SevenNet-l3i5+D3(BJ) (machine-learned potential) gives the (110) surface of tetragonal CsRbFCl (P4mm) (6.3 Å thick film) a surface formation energy of 0.17 J m⁻².
LDA predicts that rhombohedral aluminum indium oxide AlInO3 (R3c) has a calculated density of 6.364 g/cm³, a mean distance to the closest neighbouring atom of 1.917 Å, an a-axis lattice constant of 5.100 Å, a unit-cell parameter c of 13.19 Å and a mean nearest-neighbour (NN) distance of indium for a coordination number of 6 of 2.170 Å.
LDA predicts that the (110) surface of monoclinic AlTaO4 (aluminum tantalate) (C2/m) (7.2 Å thick film) has an electron affinity χ of 3.63 eV.
PBE gives Sb replacing Si in stishovite (silica) (P4_2/mnm) (1 out of 8) (remark: doubtful) a net spin magnetic moment per cell of 0.495 μ_B and a maximum local spin moment of 0.162 μ_B.
r²SCAN predicts that a neutral Rb-site vacancy (4-fold site) in orthorhombic rubidium tin oxide Rb2SnO2 (P2_12_12_1) (40 atoms per supercell, pure elements as reference) has a formation enthalpy of 2.76 eV.
rev-vdW-DF2 predicts that a neutral Te-on-Sb antisite in trigonal GeBi2Sb2Te7 (P-3m1) (36-atom simulation cell) has an average outward relaxation of the first-neighbor shell around the defect of 0.018 Å and a largest displacement of a host atom of 0.051 Å.
PBEsol gives orthorhombic scandium zirconium nitride ScZr3N (Cmcm) an E_f of -0.82 eV atom⁻¹.
PBE gives the (11-20) surface of In2PSb (R3m) (8.9 Å film) an electron affinity χ of 4.00 eV.
PBEsol gives the (11-20) surface of Al3As2Sb (P3m1) (6.2 Å film) a surface formation energy of 0.73 J m⁻².
PET-OMAD-S (machine-learned potential) predicts that trigonal hafnium zirconium nitride HfZr2N3 (P-3m1) has a bulk modulus B of 251 GPa.
LDA predicts that the (0001) surface of A-type scandium oxide (16.6 Å thick film) has an electron affinity χ of 3.73 eV.
PBEsol gives an atomically thin sheet of ZnSiS3 (remark: doubtful) an E_vac − EF of 6.40 eV.
PET-OMat-S (machine-learned potential) predicts that monoclinic NiPt3GeSi3 (Pm) has a bulk modulus B of 159 GPa.
PBEsol predicts that the (110) surface of Heusler LiAg2Sn (9.3 Å thick film) has a DOS near EF (about ±0.2 eV) of 0.284 states/eV per atom.
r2SCAN+rVV10 gives an atomically thin sheet of orthorhombic tin zinc oxide Sn5ZnO6 (Pmm2) (number of layers: 2) a calculated direct band gap of 1.712 eV.
PBE predicts that the (100) surface of tetragonal strontium titanate (I4/mcm) (8.2 Å thick film) has a calculated direct band gap of 2.549 eV. Measurements on bulk SrTiO3 (perovskite, I4/mcm) find a band gap of 3.26 eV (single crystal, 3 K, optical absorption).
PBE gives the (110) surface of periclase (magnesium oxide) (18.0 Å thick film) an electron affinity χ of 2.53 eV. When MgO (Fm-3m) is measured, the electron affinity is 1 eV.
MACE-MPA-0 (machine-learned potential) predicts that the (110) surface of zinc-blende boron phosphide (F-43m) (16.1 Å thick film) has a surface formation energy of 1.70 J m⁻².
r2SCAN+rVV10 predicts that Sn2GeSi (P3m1) has a DOS near EF (about ±0.4 eV) of 0.220 states/eV per atom.
PBE gives the (001) surface of tetragonal RuIn3 intermetallic (P4_2/mnm) (3.6 Å thick film) an electron affinity χ of 3.96 eV.
PBE gives orthorhombic CsRbSnClI5 (Imm2) (remark: doubtful: the cell and its end members may not have kept one structure) an alloy formation enthalpy from the I4mm parent compounds Cs2SnClI5 and Rb2SnClI5 of 0.369 meV per atom.
PBE predicts that a neutral Mn vacancy in rutile MnF2 (P42/mnm) (24-atom cell) (remark: doubtful: the moment doesn't fit the electron count, so bands are partly filled on this k-mesh) has a net spin magnetic moment per cell of 3.894 μ_B and a maximum local spin moment of 4.516 μ_B.
BLYP predicts that the (010) surface of TaNbN2 (Pmm2) (13.2 Å film) has a calculated electronic band gap of 0.00 eV.
PBEsol gives the (110) surface of zinc-blende GaP (F-43m) (9.6 Å film) a surface formation energy of 0.89 J m⁻². As measured, the (110) surface of GaP (F-43m) has a surface energy of 1.9 J/m² (zinc-blende, (110) face).